DFT results

1. Sr4Hf3GeO12 (P-1): DFT-r2SCAN ΔEf -3.35 eV/atom
2. MnP-type AsFe (Pnma, no. 62): DFT-r2SCAN ΔEf -0.11 eV/atom [experiment: formation enthalpy = -43.51 kJ/mol (westerveldite, 298.15 K)]
3. GaMn₂Pt₅ (Pbam, no. 55): DFT-r2SCAN ΔEf -0.66 eV/atom
4. HoIrSi (Pnma, no. 62): DFT-r2SCAN ΔEf -1.18 eV/atom
5. Mg₃Se₄Zn (Pmn2₁, no. 31): DFT-r2SCAN ΔEf -1.31 eV/atom
6. hexagonal Laves phase Fe₂Ti: DFT-r2SCAN ΔEf -0.21 eV/atom [experiment: formation enthalpy = -81.6 kJ/mol (298 K, solution calorimetry in liquid Al)]
7. Ga₂O₈V₃ (C2/c, no. 15): r²SCAN+U ΔEf -2.36 eV/atom
8. Ag₂GaInSe₄ (I4̄, no. 82): DFT-r2SCAN ΔEf -0.54 eV/atom
9. Bi₃Pt₂Sb (P2₁, no. 4): DFT-r2SCAN ΔEf -0.32 eV/atom
10. Al₃GdPd₂ (P6/mmm, no. 191): DFT-r2SCAN ΔEf -0.88 eV/atom
11. Cu₉LaMg₂ (P6₃/mmc, no. 194): DFT-r2SCAN ΔEf -0.15 eV/atom
12. Cu₈Ge₄Hg₃RuS₈Te₈ (Imm2, no. 44): DFT-r2SCAN ΔEf -0.19 eV/atom
13. Y16HfZr15O56 (R-3m): DFT-r2SCAN ΔEf -3.79 eV/atom
14. TiPt7 (Fm-3m): DFT-r2SCAN ΔEf -0.43 eV/atom
15. AgCd₃ (P6̄m2, no. 187): DFT-r2SCAN ΔEf -0.03 eV/atom [experiment: AgCd3 (P63/mmc): formation enthalpy = -20 kJ/mol (298 K)]
16. Fe5Ir4 (I4/mmm): DFT-r2SCAN ΔEf -0.05 eV/atom